We ran MACE-MPA-0 (machine-learned potential) on CuGeSbSe [R3m] and found that its lowest optical-branch frequency at the BZ center (negative for an imaginary mode) is 47.99 cm-1.

When Ag4Ga4Se7Te [No. 156] (lattice parameters set to In4Ga4Se7Te values) is calculated with r2SCAN+D3(BJ), the density of states within about 0.4 eV of the Fermi energy is 0.668 states/eV per atom.

When Mg4SnO5 [No. 79] is calculated with GGA-PBEsol, the CBM effective mass is 0.74 m_e.

When lead sesquioxide [No. 148] is calculated with rev-vdW-DF2, the volume is 16.8 Å3/atom. In experiments on Pb2O3 (P21/c), the volume is 15.28 Å³/atom (diffraction).

We ran GGA-PBEsol on LaRh2Si2 [I4/mmm] and found that its E_form is -1.11 eV per atom.

When Mn2Ni3 [No. 139] is calculated with GGA-PBEsol (remark: not the ground state; doubtful: it relaxed to a cell whose proportions differ from the given one's by over 8%), the volume is 11.3 Å3/atom.

We ran PET-MAD-S 1.6 (machine-learned potential) on FrKNaBi [P-3m1] and found that its volume is 45.9 Å3/atom.

We ran optB88-vdW on Pt2Cu2Zn [No. 166] and found that its density of states within about 0.2 eV of the Fermi energy is 0.428 states/eV per atom.

When CaRhC [No. 131] is calculated with r²SCAN, the E_form is -0.12 eV per atom.

We ran HSE06 on B4NAsSb2 [No. 38] and found that its calculated band gap Eg is 0.00 eV.

When Ta2W4Mo [No. 166] is calculated with LDA, the calculated band gap Eg is 0.00 eV.

We ran SevenNet-0 (machine-learned potential) on MgRhF6 [No. 147] and found that its polycrystalline transverse sound velocity is 2.338 km s⁻¹ and its Debye temperature from elastic constants is 318.6 K.

When MnCrF5 [No. 15] is calculated with HSE06, the total magnetic moment per atom is 1.14 Bohr magnetons per atom.

We ran HSE06+D3 on CH4N2Se [Pmc21] and found that its CBM effective mass is 1.77 m_e.

When antimony oxybromide [No. 129] is calculated with rev-vdW-DF2, the CBM effective mass is 0.39 m_e.

When Cd3Zn5Se4Te4 [No. 160] is calculated with Stillinger-Weber (force field) (remark: without LO-TO splitting), the highest phonon wavenumber at q = 0 (without LO–TO splitting) is 310 cm-1.